{"compound": "VPd2Pt", "space_group": "P4/mmm", "method": "rSCAN", "net magnetic moment [μB/atom]": 0.34}
{"compound": "Pd2NiIn4", "space_group": "R-3m", "method": "HSE12s+SOC", "density of states within about 0.2 eV of the Fermi level [states/eV per atom]": 0.341}
{"compound": "dicalcium cuprate (Ca2CuO3)", "space_group": "Immm", "system": "+1.5% uniaxial strain along [001]", "method": "r2SCAN", "density of states within about 0.2 eV of the Fermi level [states/eV per atom]": 0.120, "energy relative to the unstrained cell [meV/atom]": 1.763, "uniaxial stress, positive in tension [GPa]": 3.035}
{"compound": "indium (In)", "space_group": "Cmcm", "method": "GAM", "remark": "doubtful: it relaxed to a cell whose proportions differ from the given one's by over 8%", "computed band gap [eV]": 0.00, "expt.": "In (I4/mmm): band gap 0 eV (a metal, no gap)"}
{"compound": "ZrSe5", "space_group": "Cmcm", "system": "-0.8% uniaxial strain along [001]", "method": "optPBE-vdW", "volume [Å³/atom]": 27.5}
{"compound": "ScInS2", "space_group": "R3m", "method": "r2SCAN", "mean electron effective mass [m_e]": 0.36}
{"compound": "Au4H4SeS3", "space_group": "Cm", "method": "rVV10", "volume [Å³/atom]": 19.3}
{"compound": "Ca2ThS4", "space_group": "Cmmm", "method": "LDA", "mean electronic relative permittivity": 5.063, "long-wavelength refractive index (mean over directions)": 2.250}
{"compound": "tantalum dioxide (TaO2)", "space_group": "P-3m1", "method": "r2SCAN+D3(BJ)", "density [g/cm³]": 9.463, "mean distance to the nearest neighbour [Å]": 2.066, "lattice constant a [Å]": 3.028, "lattice constant c [Å]": 4.706, "mean distance from the Ta site to its 6 nearest neighbours [Å]": 2.066, "expt.": "TaO2 (phase not stated): density 10 g/cm³ (tetragonal)"}
{"compound": "wurtzite BeTe", "space_group": "P63mc", "system": "+1.5% biaxial strain in the (11-20) plane", "method": "evGW0@r2SCAN", "computed band gap [eV]": 3.28, "expt.": "unstrained BeTe (F-43m): band gap 2.8 eV (indirect)"}
{"compound": "selenium (Se)", "space_group": "C2/m", "method": "HSE06+D3(BJ)", "computed smallest direct gap [eV]": 1.126, "expt.": "Se (P3221): smallest direct gap 1.95 eV (at an unstated temperature)"}
{"compound": "SnRuGe", "space_group": "F-43m", "method": "HISS", "density of states within about 0.2 eV of the Fermi level [states/eV per atom]": 0.616, "mean Fermi velocity [10⁵ m/s]": 6.681}
{"compound": "KLaSn2O6", "space_group": "Imm2", "method": "MACE-MPA-0+D3(BJ) (machine-learned potential)", "volume [Å³/atom]": 13.4}
{"compound": "IGZO (InGaZnO4)", "space_group": "R3m", "system": "-1% biaxial strain in the (10-10) plane", "method": "r2SCAN", "energy relative to the unstrained cell [meV/atom]": 1.913, "mean in-plane stress, positive in tension [GPa]": -2.522}
{"compound": "zinc-blende cadmium sulfide", "space_group": "F-43m", "system": "-1% uniaxial strain along [110]", "method": "r2SCAN", "energy relative to the unstrained cell [meV/atom]": 0.471, "uniaxial stress, positive in tension [GPa]": -0.490}
{"compound": "InGaAl2Sb4", "space_group": "Cm", "method": "r2SCAN", "volume [Å³/atom]": 30.7}